## ThGa2 (I41/amd), +1.6% biaxial strain in the (001) plane
AM05 results
computed band gap Eg: 0.00 eV
lab value: unstrained ThGa2 (Cc type, tetragonal, I41/amd): band gap = 0 eV (a metal, no gap)

## GaAl2N3 (Immm), +1.6% uniaxial strain along [100], other dimensions held
HSE06@PBE results
computed band gap Eg: 3.90 eV
lab value: GaAl2N3 (alloy, P63mc): band gap = 4.87 eV (film, optical transmittance and reflectance)